1. copper germanium selenide [Cc, #9]: PBEsol heat of formation -0.22 eV per atom [experiment: formation enthalpy = -173.9 kJ/mol (powder, 298 K, EMF with a solid Cu+ electrolyte)]
2. K2Ba2BiSb [P-4m2, #115], superlattice period 1 + 1: PBEsol heat of formation -0.73 eV per atom
3. In3Ga3S3TeSe2 [P31m, #157]: PBEsol+D3(BJ) heat of formation -0.46 eV per atom
4. AgAuGa2Se4 [P2/m, #10]: PBEsol+D3 heat of formation -0.24 eV per atom
5. TaTiSi [I4/mmm]: PET-OMat-S (machine-learned potential) heat of formation -0.58 eV per atom
6. AgCu3Al4 [Cmmm, #65]: MACE-MPA-0 (machine-learned potential) heat of formation -0.12 eV per atom
7. ordered Cd0.6Hg0.4Se [R3m, #160]: LDA (remark: doubtful: it includes the strain energy of another functional's geometry) heat of formation -0.38 eV per atom
8. Ti2Ag [I4/mmm, #139]: PET-OMAD-S (machine-learned potential) heat of formation -0.08 eV per atom [experiment: formation enthalpy = -6.901 kJ/mol (powder, direct synthesis calorimetry)]
9. In4P3Te [Pm-3m, #221]: PBEsol heat of formation -0.02 eV per atom
10. SrMg2Hf2O7 [I4/mmm, #139]: MACE-MPA-0 (machine-learned potential) heat of formation -3.29 eV per atom
11. In5Ga2Sb7 [R3m]: PBEsol heat of formation -0.07 eV per atom
12. Ba2PdAgC [P4/mmm]: SOGGA heat of formation 0.01 eV per atom